{"compound": "ilmenite sodium antimonate", "method": "PET-OMAD-S (machine-learned potential)", "remark": "without LO-TO splitting", "ω_max(Γ) [cm-1]": 624}
{"compound": "CuAg2Sn", "space_group": "Fm-3m", "method": "PET-MAD-S 1.6 (machine-learned potential)", "remark": "without LO-TO splitting", "ω_max(Γ) [cm-1]": 141}
{"compound": "GaBP2", "space_group": "P3m1", "method": "PET-OMat-S (machine-learned potential)", "remark": "without LO-TO splitting", "ω_max(Γ) [cm-1]": 685}
{"compound": "tetragonal palladium monoxide", "method": "GGA-PBEsol", "remark": "without LO-TO splitting", "ω_max(Γ) [cm-1]": 607, "observed": "highest zone-centre phonon = 651 cm⁻¹ (B1g, highest of Raman-active modes only, Raman scattering)"}
{"compound": "Li3As", "space_group": "P63/mmc", "method": "GGA-PBEsol", "remark": "without LO-TO splitting", "ω_max(Γ) [cm-1]": 466}
{"compound": "TiSi2C3", "space_group": "I-4m2", "system": "+0.5% biaxial strain in the (001) plane", "method": "GGA-PBEsol", "remark": "without LO-TO splitting", "ω_max(Γ) [cm-1]": 816}
{"compound": "TiGe3", "space_group": "I4/mmm", "system": "on the lattice of TiGa3", "method": "GGA-PBEsol", "remark": "without LO-TO splitting", "ω_max(Γ) [cm-1]": 240}
{"compound": "zinc-blende beryllia", "method": "GGA-PBEsol", "remark": "without LO-TO splitting", "ω_max(Γ) [cm-1]": 726, "observed": "BeO (bromellite, P63mc): highest zone-centre phonon = 1097 cm⁻¹ (Raman)"}
{"compound": "Nowotny–Juza lithium zinc nitride", "system": "at 10 GPa", "method": "LDA", "remark": "without LO-TO splitting", "ω_max(Γ) [cm-1]": 548}
{"compound": "rock-salt cesium fluoride", "method": "GGA-PBEsol", "remark": "without LO-TO splitting", "ω_max(Γ) [cm-1]": 115, "observed": "CsF (Fm-3m): highest zone-centre phonon = 127 cm⁻¹ (film, far-infrared transmission)"}
{"compound": "trigonal LN", "method": "GGA-PBEsol", "remark": "without LO-TO splitting", "ω_max(Γ) [cm-1]": 877, "observed": "LiNbO3 (R-3): highest zone-centre phonon = 738 cm⁻¹ (powder, Raman scattering)"}
{"compound": "tetragonal diplatinum silicide", "method": "SevenNet-l3i5 (machine-learned potential)", "remark": "doubtful: this method may have relaxed the cell to another structure than the given one; without LO-TO splitting", "ω_max(Γ) [cm-1]": 280}